TiRhCuPb (space group F-43m) / BEEF-vdW / formation enthalpy -0.12 eV atom⁻¹
molybdenum trioxide-II / HISS / calculated lowest direct band-gap energy E<sub>dir</sub> 4.941 eV; vs experiment: MoO3 (orthorhombic alpha-MoO3, Pnma): smallest direct gap 3.2 eV (nanostructure, diffuse reflectance spectroscopy)
Mg<sub>2</sub>MoO<sub>5</sub> (space group Cmcm) / DFT-HSE06 / cell volume per atom 11.8 Å³/atom
Rb<sub>2</sub>KTeH (space group P4/mmm), +3% strain applied along the [100] axis / SG4 / cell volume per atom 33.7 Å³/atom